At the HSE06@PBE level, 1T-SnS₂ (biaxial ε_∥ = -0.8%, (0001) plane) shows a calculated lowest direct band-gap energy E_dir of 2.699 eV. As measured, unstrained SnS2 (P-3m1) has a smallest direct gap of 2.88 eV (optical measurement).
At the DFT-PBEsol level, ScYAl₂O₆ [#146] shows a mean atomic volume of 9.9 Å³ per atom.